Simulation summary

[DFT-HSE06] F6HgMg2 in R3: volume = 13 Å³/atom
[DFT-HSE06] BeMg5N2Sb2 in P4/mmm: computed band gap = 0.7 eV
[DFT-r2SCAN] NaFeF3 in R-3 (remark: the magnetic order is undecided): net moment = 0.8 μB/atom
[LDA against the same mixture] Cs2Hf4O9 in C2/m, compare: mixture: energy in LDA above the mixture of its competing phases = 47 meV per atom
[DFT-HSE06] Ca7Si2Sb2 in R-3m: computed least direct gap = 1.36 eV
[HSE06+D3] Al2Mg2Se3Te2 in P-3m1: computed band gap = 2.5 eV
[r2SCAN+U] Fe5Na4O10 in P-1: energy of formation = -1.7 eV/atom
[G₀W₀@r2SCAN] Li2O4Rb2Sn in P-1, gap: G0W0, wavelength: 589, thickness: 500: computed band gap by G0W0 to which the spectrum is moved = 5.29 eV
[an optimally tuned hybrid with spin-orbit coupling] BiLaO2Te in Cmcm: computed band gap = 1.8 eV
[DFT-r2SCAN] Cr5Rb6S8 in I4mm: volume = 28 Å³/atom
[DFT-HSE06] Ba2CaF6 in Immm: computed band gap = 8.7 eV
[r2SCAN+rVV10, from the elastic constants] BeCs2O4Si in C2: longitudinal sound speed of a polycrystal = 3.90 km/s, shear sound speed of a polycrystal = 1.97 km/s, Debye temperature from the elastic constants = 228 K
[DFT-r2SCAN] Mn2O2P2Sr2Zn in I4/mmm: computed least direct gap = 0.87 eV
[DFT-r2SCAN] H4K2Sc in I4/mmm: volume = 17 Å³/atom
[DFT-r2SCAN] BaCaMn2Ge2 in P4/nmm: largest atomic moment = 3.98 μB, magnetisation = 0.00 T, size of the spin polarisation at Fermi level = 0.0 %, lead of parallel spins over the best other order = -237 meV per magnetic atom
[DFT-PBE] scandium orthoaluminate in R-3c: volume = 10 Å³/atom; vs experiment: ScAlO3 (Pnma): volume 9.30 Å³/atom (293 K, diffraction)
[DFT-HSE06] half-Heusler LiMgSb in F-43m: energy of formation = -0.7 eV/atom
[DFT-PBE] FeAsO4 in Pc: energy of formation = -1.2 eV/atom; vs experiment: FeAsO4 (P21/c): formation enthalpy -899 kJ/mol (298.15 K, calorimetry)
[DFT-HSE06] N2SnSr in Pbca: computed band gap = 2.3 eV
[DFT-PBE] GaIr6Sc in Fm-3m: density = 17.62 g/cm³, energy above competing phases = 85 meV/atom, cohesive energy = 6.65 eV/atom, states at Fermi level = 1.13 per eV per atom
[DFT-PBEsol] AlH6O6V in P1: energy of formation = -1.6 eV/atom
[r2SCAN+U] F5Mn2 in C2/m: energy above competing phases = 9 meV/atom
[DFT-r2SCAN] Ba2Hg in I4/mmm: energy of formation = -0.4 eV/atom
[DFT-r2SCAN] LiSr2In in Fm-3m (remark: the magnetic order is undecided): net moment = 0.0 μB/atom
[DFT-r2SCAN] Ga3Hf2 in Fdd2: net moment = 0.0 μB/atom
[r2SCAN+U] SrNi2(PO4)2·2H2O in C2/m: computed least direct gap = 4.25 eV
[DFT-r2SCAN] BaN4SnZn3 in Cm: energy above competing phases = 27 meV/atom
[r2SCAN+rVV10] SiTe4Zn2 in I-42m: density = 5.33 g/cm³, energy above competing phases = 13 meV/atom, cohesive energy = 2.93 eV/atom
[r2SCAN+rVV10] GaSnSr in P6_3/mmc: energy of formation = -0.7 eV/atom
[DFT-HSE06] double perovskite AlCa2O6Ta: computed least direct gap = 5.97 eV
[DFT-r2SCAN] Mo2O13Sr2Ta2 in Fmm2: computed band gap = 1.6 eV
[DFT-r2SCAN] Li6MgPb2 in P3m1, spin-restricted: density = 4.63 g/cm³, cohesive energy = 2.23 eV/atom, states at Fermi level = 0.127 per eV per atom